Calculated properties

C6H6O4 (space group P21, no. 4), at 1 GPa by r2SCAN+D3(BJ) → average volume per atom 8.6 Å3/atom; vs measured: C6H6O4 (P21) at ambient pressure: volume = 9.73 Å³/atom (173 K, diffraction)
intermetallic Ta2MnPd9 (space group I4/mmm, no. 139), ordered, space group I4/mmm, 67% unlike pairs by PBEsol (remark: not the ground state) → average volume per atom 14.8 Å3/atom
intermetallic ZrRh4Ga3 (space group R-3m, no. 166), under biaxial strain of -1% in the (0001) plane by PBEsol → average volume per atom 14.2 Å3/atom
nickel lithium phosphide (Ni5LiP) (space group P4/mmm, no. 123), uniaxial strain ε = +4.5% along [110] by PBEsol → average volume per atom 11.1 Å3/atom
barium tantalum oxide (Ba2TaO4) (space group I4/mmm, no. 139), uniaxial strain ε = -0.8% along [001] by PBEsol → average volume per atom 15.6 Å3/atom
Ta2NbMo3 (space group R-3m) by LDA → average volume per atom 16.7 Å3/atom
tungsten cobalt platinum silicide (W2CoPtSi2) (space group R-3m, no. 166) by PBEsol → average volume per atom 15.9 Å3/atom
potassium lanthanum niobium oxide (KLaNb2O6) (space group I-42m, no. 121) by SevenNet-l3i5 (machine-learned potential) → average volume per atom 13.4 Å3/atom
intermetallic PdAgZnAl (space group F-43m, no. 216) by PBEsol → average volume per atom 14.6 Å3/atom
potassium magnesium bismuth iodide (KMgBiI6) (space group P312, no. 149) by ωB97X → average volume per atom 43.8 Å3/atom
intermetallic Ni2PtAl3 (space group P3m1, no. 156), under biaxial strain of -0.5% in the (10-10) plane by PET-MAD-S 1.6 (machine-learned potential) → average volume per atom 13.4 Å3/atom
In2TaPO8 (space group Cmmm, no. 65), at 6 GPa by r2SCAN → average volume per atom 10.8 Å3/atom
manganese copper silicide (MnCuSi2) (space group P21, no. 4) by r2SCAN → average volume per atom 11.5 Å3/atom
hafnium scandium copper silicide (HfScCu2Si2) (space group P21/m, no. 11), under biaxial strain of +2.4% in the (100) plane by PBEsol → average volume per atom 15.5 Å3/atom
purple gold (AuAl2), under biaxial strain of -2% in the (111) plane by r2SCAN → average volume per atom 17.7 Å3/atom; vs measured: unstrained AuAl2 (Fm-3m): volume = 18.00 Å³/atom (diffraction)
titanium nickel silicide (TiNi2Si3) (space group I4/mmm, no. 139) by PBEsol → average volume per atom 13.2 Å3/atom
chalcopyrite copper indium telluride by mBEEF → average volume per atom 30.2 Å3/atom; vs measured: volume = 29.33 Å³/atom (diffraction)
ilmenite cadmium titanate by PBEsol → average volume per atom 11.8 Å3/atom; vs measured: volume = 11.85 Å³/atom (diffraction)
C5H3IN2O2 (space group P1), at 4 GPa by PET-MAD-S 1.6+D3(BJ) (machine-learned potential) → average volume per atom 10.6 Å3/atom
indium chromium nickel selenide (InCr4NiSe8) (space group F-43m, no. 216), uniaxial strain ε = +1.5% along [001] by r2SCAN → average volume per atom 21.3 Å3/atom
3R delafossite YCuO2, under biaxial strain of +1% in the (0001) plane by PBEsol → average volume per atom 15.2 Å3/atom
Fe5B2Si (space group I4/mcm, no. 140), at 9 GPa by PBEsol → average volume per atom 9.1 Å3/atom
InScN2 (space group P-3m1), P-3m1 order with 25% unlike pairs by r2SCAN → average volume per atom 14.1 Å3/atom
HfZr2Si2 (space group P3m1) by MACE-MPA-0 (machine-learned potential) → average volume per atom 21.5 Å3/atom